Simulation summary

| Crystal | Space group | Case | measured | Method | Calculated band gap [eV] |
|---|---|---|---|---|---|
| ZnSnSb2 | I-42d | +1.6% uniaxial strain along [001] | unstrained ZnSnSb2 (chalcopyrite, I-42d): band gap = 0.4 eV | HSE06 | 0.38 |
| Y2Pt2O7 | Fd-3m | - | - | r2SCAN | 1.82 |
| CuAu-ordered Ga2PAs | - | - | GaP0.5As0.5 (alloy, F-43m): band gap = 2.05 eV | HSE06 | 1.89 |
| WTiCP | R3m | - | - | WC | 0.00 |
| ZnCdMgO3 | Cm | +3% uniaxial strain along [001], other dimensions held | - | LDA | 0.67 |
| PbAs2O6 | P-31m | - | - | HSE06@PBE | 3.40 |
| Sc2InAlN4 | Cm | at 10 GPa | - | PBE | 1.32 |
| Mo2S3Se | P3m1 | - | Mo2S3Se (alloy, P63/mmc): optical gap = 1.79 eV (1 layer, photoluminescence) | PBE | 0.68 |
| AlLiO2 | P63/mmc | - | - | PBEsol | 3.91 |
| Ge3Si3N8 | Cc | +4.5% shear strain between [010] and [001] | - | LDA | 3.31 |
| hexagonal BN | - | -2.4% uniaxial strain along [0001], other dimensions held | unstrained BN (hexagonal, P63/mmc): band gap = 6.4 eV (approximate) | GLLB-SC | 6.16 |
| Sn4Cu3Au | C2/m | +1.6% biaxial strain in the (001) plane | - | r2SCAN | 0.00 |